First-principles data

- TlCuZrSe3 in Cmcm, no. 63: r2SCAN+rVV10 net spin moment 0.00 μB per atom
- CaAg2Si2(112) slab in I4/mmm, no. 139: r²SCAN γ_surf 0.94 J/m2
- rhodonite (MnSiO3): r2SCAN+U shear modulus μ 45 GPa, elastic modulus (E) 118 GPa
- TiP2O7 in Fdd2, no. 43: r2SCAN+rVV10 E_form -2.63 eV atom⁻¹
- KO2 in Cmce, no. 64: HSE06+D3 E_form -0.92 eV atom⁻¹ [measured: KO2 (tetragonal CaC2 type, I4/mmm): formation enthalpy = -280 kJ/mol (298 K)]
- MgNb2O6 in P42/mnm, no. 136: r²SCAN E_form -2.97 eV atom⁻¹ [measured: MgNb2O6 (Pbcn): formation enthalpy = -2576 kJ/mol (powder, DSC heat of reaction of MgO with Nb2O5)]
- V2CoB3 in Cmcm, no. 63: r²SCAN incompressibility 274 GPa
- Rb2KBa2W2O8(AsO4) in P-1, no. 2: r2SCAN0, of the electrons alone, at long wavelengths refr. index 1.562, birefringence δ 0.026
- YNi2InO7 in P4122: r2SCAN+U incompressibility 216 GPa
- CuAu-ordered CuAlS2, bands: hse06, direction: fastest, kelvin: 300, field: 100, length: 50: ensemble Monte Carlo (on r2SCAN's valleys corrected by HSE06) electron drift mobility in the field direction from Monte Carlo simulation 600 cm2/V·s
- B2AsP in I-42d, no. 122: HSEsol E_form -0.32 eV atom⁻¹
- Na3AgAu2Se3 in P21/m, no. 11: r2SCANh, of the electrons alone, at long wavelengths birefringence δ 0.711, refr. index 2.077